Calculated properties

Zn4Mg3O7 in R3m, rhombohedral, R3m chemical order, 43% hetero-pairs; PBE+D3; energy measured from that of the R3m ordering with an unlike-pair fraction of 29% -2.517 meV/atom
LiHTa2O6 in R3, rhombohedral, under 20 GPa; MACE-MPA-0 (machine-learned potential); atomic volume 9.0 A^3/atom
3C-SiC in F-43m, cubic; LDA; atomic volume 10.1 A^3/atom [expt.: volume = 10.35 Å³/atom (diffraction)]
CuF2 in Pbca, orthorhombic, +1% [100] uniaxial strain; HSEsol; computed electronic band gap 4.73 eV